| Compound | Space group | Case | experimental value | Functional | Remark | Result |
|---|---|---|---|---|---|---|
| FrRbK2OBr2 | I4mm | at the lattice parameters of FrRbK2OI2 | - | DFT-r2SCAN | - | lowest zone-center optical phonon frequency (negative if imaginary) 32.69 1/cm; average high-frequency dielectric constant 2.566; orientationally averaged refractive index in the long-wavelength limit 1.602 |
| ScInAl2N4 | Cm | - | - | PBE0 | - | computed lowest direct band-gap energy E_dir 4.158 eV |
| InGa2AlAs4 | Pmm2 | - | - | DFT-PBEsol | without LO-TO splitting | maximum zone-center phonon frequency (no LO-TO splitting) 364 1/cm |
| SnSTe | I2_12_12_1 | uniaxial [100] strain of -3% | - | DFT (LDA) | doubtful: it relaxed to a cell whose proportions differ from the given one's by over 8%; without LO-TO splitting | maximum zone-center phonon frequency (no LO-TO splitting) 318 1/cm |
| PtAg5 | P-62m | - | - | PET-MAD-S 1.6 (machine-learned potential) | - | incompressibility 107 GPa |
| NiCu3 | Pm-3m | - | Cu0.75Ni0.25 (alloy, Fm-3m): resistivity 30.6 μΩ cm (polycrystal, 293 K, annealed, nominal composition) | DFT-PBEsol | - | electron-phonon resistivity at 300 K 2.9 uOhm cm |
| CuAt | F-43m | - | - | HSEsol | - | computed Eg 1.25 eV |
| CaZn2O3 | P6_3mc | - | - | DFT (LDA) | doubtful: it includes the strain energy of another functional's geometry | ΔEf -2.19 eV per atom |
| VRuCoSi3 | R3m | +2% biaxial strain parallel to (0001) | - | DFT-r2SCAN | doubtful: two programs disagree under PBEsol | atomic volume 14.3 Å^3/atom |
| CuGaSeTe | Cc | - | - | PET-OMat-S (machine-learned potential) | - | ΔEf -0.37 eV per atom |
| Hf3ZrN2S2 | P3m1 | - | - | MACE-MPA-0 (machine-learned potential) | - | arithmetic mean of the Voigt and Reuss shear moduli 86.69 GPa; Hill-averaged Young's modulus 220.9 GPa; C11 280.8 GPa; C12 106.8 GPa; C13 105.8 GPa; C33 270.6 GPa |
| TiGe2O6 | P-31m | - | - | WC | - | me* 1.08 m0 |
| Cu2SiSeTe2 | Cmc2_1 | - | - | DFT-PBEsol | without LO-TO splitting | maximum zone-center phonon frequency (no LO-TO splitting) 357 1/cm |
| AgHg2AlSe4 | I-42m | - | - | vdW-DF3-opt2 | - | ΔEf -0.39 eV per atom |
| HgZn3Se3Te | Pmm2 | - | - | DFT-PBEsol | - | atomic volume 25.2 Å^3/atom |
| Fe2CoSn | F-43m | - | - | RPA@PBEsol | doubtful: it includes the strain energy of another functional's geometry | ΔEf -0.05 eV per atom |
| Cu2GeSe3 | Cmc21 | - | Cu2GeSe3 (Cc): volume 21.48 Å³/atom (293 K, diffraction) | vdW-DF2 | - | atomic volume 24.9 Å^3/atom |
| RuIr3O8 | R-3 | - | - | DFT-HSE06 | - | computed Eg 0.00 eV |
| RbCsAu4P2 | I-4m2 | - | - | DFT-PBEsol | - | atomic volume 31.7 Å^3/atom |
| Li2CuBi | F-43m | - | - | DFT-HSE06 | doubtful | computed lowest direct band-gap energy E_dir 0.212 eV |
| Sr2Mg2SiGe | Pmc2_1 | - | - | optPBE-vdW | - | ΔEf -0.52 eV per atom |
| Mg4TaNbN6 | Cm | +2.4% biaxial strain parallel to (100) | - | r²SCANh | - | computed lowest direct band-gap energy E_dir 4.030 eV |
| LaCo3Pd2 | Cmmm | uniaxial [010] strain of -3% | - | DFT-PBEsol | - | net magnetization 0.76 μB per atom |
| ZrMoN | P4/nmm | uniaxial [110] strain of +0.5% | - | TM | - | computed Eg 0.00 eV |